Simulation summary

| crystal | space group | case | measured | functional | result |
|---|---|---|---|---|---|
| BaNbO2N | P4/mmm, #123 | - | BaNbO2N (alloy, Pm-3m): band gap 1.8 eV (optical absorption edge) | HSE06 | theoretical energy gap 1.04 eV |
| PrZnSbO | P4/nmm, #129 | - | - | r2SCAN | enthalpy of formation -1.83 eV atom⁻¹ |
| MgZnS2 (magnesium zinc sulfide) | P-4m2, #115 | neutral Mg vacancy defect, Mg-rich | - | r2SCAN+rVV10 | E_f 6.14 eV |
| Bi14CrO24 | P1 | - | - | HSE06 | theoretical minimum direct band gap 3.05 eV |
| MnP-type RhSb | - | (011) slab | - | r2SCAN | H2O adsorption energy (r2SCAN) -0.32 eV; NH3 adsorption energy (r2SCAN) -0.64 eV; adsorption energy of H2O relative to that of NH3 at the r²SCAN level 0.322 eV |
| HfNiGe | Pnma | - | - | HSE06 | theoretical energy gap 0.00 eV |
| Th3P4-type La3Te4 | - | - | - | r2SCAN | magnetization M 0.00 μ_B/atom |
| InP (indium phosphide) | - | interstitial F atom | - | r2SCAN, against HSE06's band edges | EC − ED 1.18 eV; acceptor ionization energy 0.17 eV; deepest defect level measured from the nearest band edge 0.17 eV |